Computed values

## orthorhombic RbDy2Cl7 (Pnma)
r²SCAN+rVV10 results
V/N: 27.3 Å³ per atom
experimental value: volume 28.30 Å³/atom (diffraction)